First-principles data

Crystal	Method	Result	expt.
CsCl-type TmCd	LDA	isotropic shear modulus 30.7 GPa; isotropic modulus of elasticity E 81.3 GPa; orientation-averaged Poisson's ratio 0.324; c11 95.8 GPa; c12 67.3 GPa; c13 67.3 GPa	-
cubic CoSe2	MS2	longitudinal velocity of sound 4.74 km s⁻¹; shear-wave speed 2.78 km s⁻¹; Debye temperature (Θ_D) 359 K	Debye temperature 345 K (calorimetric, low-temperature specific heat)